DFT-r2SCAN predicts that Au substituting for Cu (site 4 of 4) in Cu7Pt4Rh [P-3m1] (14.3% Au-doped) has a unit-cell parameter a of 2.718 Å, a cell parameter along the c axis of 25.68 Å, an average nearest-neighbor distance at the 12-coordinate dopant site of 2.809 Å and a relative change in volume per atom of 3.710 %.
DFT-r2SCAN gives Ir2Pt [I4/mmm] a unit-cell parameter a of 2.737 Å and a cell parameter along the c axis of 11.69 Å.
DFT-r2SCAN predicts that Sb substituting for Te in Ge7S2Se4Te [R3m] (1 out of 4) has a unit-cell parameter a of 3.898 Å, a cell parameter along the c axis of 74.74 Å, an average nearest-neighbor distance at the 6-coordinate dopant site of 2.911 Å and a relative change in volume per atom of -0.495 %.
DFT-r2SCAN gives full-Heusler Pd2ScSn a unit-cell parameter a of 6.539 Å, a density of 8.943 g/cm^3, an average nearest-neighbour interatomic distance of 2.832 Å and a shortest interatomic distance of 2.832 Å. Experimentally, it has a = 6.503 Å (diffraction).
DFT-HSE06 gives Se substituting for Br (4-fold site) in Br3Cu2Rb [Cmcm] (1 out of 12) a unit-cell parameter a of 9.854 Å, a b of 12.94 Å, a cell parameter along the c axis of 5.583 Å, an average nearest-neighbor distance at the 4-coordinate dopant site of 2.379 Å and a relative change in volume per atom of -1.202 %.
DFT-r2SCAN gives Sn substituting for Ga in MAX-phase CGaMo2 (1 out of 8) a unit-cell parameter a of 3.077 Å, a cell parameter along the c axis of 13.12 Å, an average nearest-neighbor distance at the 12-coordinate dopant site of 2.954 Å and a relative change in volume per atom of 1.539 %.
DFT-r2SCAN predicts that Sn substituting for Li in rhombohedral lithium metaniobate [R3c] (1 out of 8) has a unit-cell parameter a of 5.272 Å, a cell parameter along the c axis of 13.83 Å, an average nearest-neighbor distance at the 6-coordinate dopant site of 2.395 Å and a relative change in volume per atom of 4.906 %.
DFT-PBEsol predicts that C substituting for N (site 3 of 6) in Hf2Zr2N3 [Cm] (1 in 18) has a unit-cell parameter a of 5.528 Å, a b of 3.186 Å, a cell parameter along the c axis of 21.21 Å, an average nearest-neighbor distance at the 6-coordinate dopant site of 2.282 Å and a relative change in volume per atom of 0.382 %.
DFT-r2SCAN predicts that Rh substituting for Co (site 3 of 3) in Co3PtAl4 [P4/mmm] (1 in 12) has a unit-cell parameter a of 3.988 Å, a cell parameter along the c axis of 6.148 Å, an average nearest-neighbor distance at the 8-coordinate dopant site of 2.505 Å and a relative change in volume per atom of 1.185 %.
DFT-r2SCAN gives Si substituting for Sb (next to 4 Ga) in Al2Ga3P3Sb2 [R3m] (1 out of 8) a unit-cell parameter a of 4.019 Å, a cell parameter along the c axis of 49.90 Å, an average nearest-neighbor distance at the 4-coordinate dopant site of 2.378 Å and a relative change in volume per atom of -1.722 %.
DFT-r2SCAN gives Ni substituting for Co (site 1 of 2) in Al4Co2CuRu [P4/mmm] (1 out of 8) a unit-cell parameter a of 4.121 Å, a cell parameter along the c axis of 5.760 Å, an average nearest-neighbor distance at the 8-coordinate dopant site of 2.536 Å and a relative change in volume per atom of 0.220 %.
DFT-r2SCAN predicts that Co substituting for Al in chalcopyrite silver aluminium diselenide (10% Co-doped) has a unit-cell parameter a of 5.986 Å, a cell parameter along the c axis of 10.95 Å, an average nearest-neighbor distance at the 4-coordinate dopant site of 2.363 Å and a relative change in volume per atom of -0.415 %.
DFT-r2SCAN gives Pb substituting for Pd in palladium diselenide [Pa-3] (25% Pb-doped) a unit-cell parameter a of 6.460 Å, an average nearest-neighbor distance at the 6-coordinate dopant site of 3.040 Å and a relative change in volume per atom of 11.15 %.
DFT-PBEsol gives Re substituting for Ga in GaInO3 II (1 out of 6) a unit-cell parameter a of 3.362 Å, a cell parameter along the c axis of 12.11 Å, an average nearest-neighbor distance at the 5-coordinate dopant site of 2.017 Å and a relative change in volume per atom of 1.851 %.
DFT-PBEsol gives AlAu2Zn2 [Cmc2_1] a unit-cell parameter a of 4.376 Å, a b of 13.67 Å, a cell parameter along the c axis of 5.280 Å, a density of 11.60 g/cm^3, an average nearest-neighbour interatomic distance of 2.613 Å and a shortest interatomic distance of 2.581 Å.
r²SCAN+D3(BJ) gives Zr substituting for Ti in GeSe6Ti [P-1] (1 out of 4) a unit-cell parameter a of 3.599 Å, a b of 6.892 Å, a cell parameter along the c axis of 16.19 Å, an average nearest-neighbor distance at the 8-coordinate dopant site of 2.726 Å and a relative change in volume per atom of 1.713 %.